Computed values

YSiO (R-3m), Sb substituting for Si, 1 in 14 by DFT-HSE06 -> calculated widest gap near the Fermi level 1.179 eV, calculated gap between filled and empty levels 0.000 eV
NaCuS (#194) by AM05 -> calculated widest gap near the Fermi level 0.278 eV, calculated gap between filled and empty levels 0.278 eV
Mg3CdZn2O6 (#21) by r²SCAN+D3(BJ) -> calculated widest gap near the Fermi level 2.099 eV, calculated gap between filled and empty levels 2.099 eV
NiSO4 (#63), O_{i} (q = 0) defect, simulation box of 48 atoms by DFT-HSE06 (remark: not the ground state) -> calculated widest gap near the Fermi level 4.341 eV, calculated gap between filled and empty levels 4.341 eV, net spin moment of the cell 16 μB, largest spin moment on one atom 1.783 μB
Lu6WO12 (#148) by DFT-r2SCAN -> calculated widest gap near the Fermi level 3.008 eV, calculated gap between filled and empty levels 3.008 eV
Ba4GeTeI2 (P2/m), N substituting for Ge, 1 in 4 by DFT-HSE06 -> calculated widest gap near the Fermi level 0.489 eV, calculated gap between filled and empty levels 0.000 eV
high-pressure UO3, Se_{O} defect (site 1 of 3), on 1 of 24 sublattice sites by LDA+U -> calculated widest gap near the Fermi level 1.498 eV, calculated gap between filled and empty levels 1.498 eV; vs observed: undoped UO3 (phase not stated): band gap = 2.3 eV
MgMnHfSe4 (#74), In_{Mn} defect, on 1 of 4 sublattice sites by DFT-HSE06 (remark: doubtful: the moment doesn't fit the electron count, so bands are partly filled on this k-mesh) -> calculated widest gap near the Fermi level 0.819 eV, calculated gap between filled and empty levels 0.000 eV, net spin moment of the cell 5 μB, largest spin moment on one atom 4.581 μB
ordered WS1.5Se0.5 (#156) by rev-vdW-DF2 -> calculated widest gap near the Fermi level 0.902 eV, calculated gap between filled and empty levels 0.902 eV
Sn2TiO4 (#135), Hf_{Sn} defect, on 1 of 8 sublattice sites by DFT-PBEsol (remark: doubtful: the moment doesn't fit the electron count, so bands are partly filled on this k-mesh) -> calculated widest gap near the Fermi level 0.553 eV, calculated gap between filled and empty levels 0.000 eV; vs observed: undoped Sn2TiO4 (P42/mbc): band gap = 1.5 eV (powder, surface photovoltage spectroscopy)
As2S5 (Fdd2), Se substituting for S (next to 2 As), 1 in 30 by DFT-HSE06 -> calculated widest gap near the Fermi level 3.057 eV, calculated gap between filled and empty levels 3.057 eV; vs observed: undoped As2S5 (amorphous): optical gap = 2.2 eV (optical absorption edge)
In4Al3P7 (R3m), neutral O interstitial, 42-atom cell by r²SCAN0 -> calculated widest gap near the Fermi level 2.531 eV, calculated gap between filled and empty levels 2.531 eV
InGa5AlSb7 (Cm) by TM -> calculated widest gap near the Fermi level 0.204 eV, calculated gap between filled and empty levels 0.204 eV
HgP2 (#33), Cd_{Hg} defect, Cd doping level: 25% by HISS -> calculated widest gap near the Fermi level 2.264 eV, calculated gap between filled and empty levels 2.264 eV
Ni2P2O7 (#12), V_{O} (q = 0) defect (site 2 of 3), simulation box of 33 atoms by DFT-PBEsol (remark: not the ground state) -> calculated widest gap near the Fermi level 0.521 eV, calculated gap between filled and empty levels 0.521 eV
RbCuO (I4/mmm) by BEEF-vdW -> calculated widest gap near the Fermi level 1.316 eV, calculated gap between filled and empty levels 1.316 eV
Mg3Nb6O11 (P-3m1), Er substituting for Mg (4-fold site), 1 in 6 by DFT-HSE06 -> calculated widest gap near the Fermi level 0.827 eV, calculated gap between filled and empty levels 0.000 eV
O1-NiO2, Zn_{Ni} defect, Zn doping level: 16.7% by RS-DDH (remark: doubtful) -> calculated widest gap near the Fermi level 0.787 eV
K2NaBP2 (#12), Ba_{K} defect (6-fold site), on 1 of 12 sublattice sites by DFT-HSE06 -> calculated widest gap near the Fermi level 1.981 eV, calculated gap between filled and empty levels 0.340 eV, net spin moment of the cell 1 μB, largest spin moment on one atom 0.103 μB
AgAlS2 (#166), Cu_{Ag} defect, Cu doping level: 7.69% by DFT-r2SCAN -> calculated widest gap near the Fermi level 2.119 eV, calculated gap between filled and empty levels 2.119 eV; vs observed: undoped AgAlS2 (I-42d): band gap = 3.13 eV (single crystal, room-temperature gap)
CsPO2H2 (Pnma), Si substituting for P, 1 in 8 by DFT-r2SCAN -> calculated widest gap near the Fermi level 5.046 eV, calculated gap between filled and empty levels 0.666 eV
Cu2InAlO4 (C2/m), neutral Cu vacancy (site 1 of 3), 32-atom cell by DFT-HSE06 -> calculated widest gap near the Fermi level 1.816 eV, calculated gap between filled and empty levels 0.091 eV, net spin moment of the cell 1 μB, largest spin moment on one atom 0.380 μB
NiTeO4 (P-1), neutral O interstitial, 36-atom cell by DFT-HSE06 -> calculated widest gap near the Fermi level 2.538 eV, calculated gap between filled and empty levels 2.538 eV, net spin moment of the cell 0.000 μB, largest spin moment on one atom 1.753 μB
GeSe2 (#12) by GW (G0W0 from r²SCAN) -> calculated widest gap near the Fermi level 2.314 eV, calculated gap between filled and empty levels 2.314 eV; vs observed: GeSe2 (amorphous): optical gap = 2.18 eV (298 K, Tauc gap)
Sb2AsS2 (C2/m) by B3PW91 -> calculated widest gap near the Fermi level 0.994 eV, calculated gap between filled and empty levels 0.994 eV
BaFeO6I (P312), neutral Ba interstitial, 27-atom cell by DFT-HSE06 (remark: not the ground state; doubtful) -> calculated widest gap near the Fermi level 0.887 eV
B4PAsSb2 (#25), P_{i} (q = 0) defect, simulation box of 64 atoms by HSE12 (remark: doubtful: the k-mesh, or the interpolation on it, may be too coarse) -> calculated widest gap near the Fermi level 1.049 eV, net spin moment of the cell 1 μB, largest spin moment on one atom 0.028 μB
ordered In0.25Ga0.75Se (#186), Te_{Se} defect (site 4 of 4), on 1 of 24 sublattice sites by HSEsol+SOC -> calculated widest gap near the Fermi level 1.393 eV, calculated gap between filled and empty levels 1.393 eV
SiO2 (#40), S_{O} defect (site 1 of 3), on 1 of 32 sublattice sites by DFT-HSE06 -> calculated widest gap near the Fermi level 6.192 eV, calculated gap between filled and empty levels 6.192 eV; vs observed: undoped SiO2 (phase not stated): band gap = 9.0 eV (300 K)
LiCa2NSe (#123), Xe_{i} (q = 0) defect, simulation box of 40 atoms by AM05 -> calculated widest gap near the Fermi level 0.706 eV, calculated gap between filled and empty levels 0.706 eV
RbGeSbBr6 (#149) by DFT (LDA) -> calculated widest gap near the Fermi level 2.488 eV, calculated gap between filled and empty levels 2.488 eV
GeSi2 (P-4m2) by DD-RSH-CAM -> calculated widest gap near the Fermi level 0.928 eV, calculated gap between filled and empty levels 0.928 eV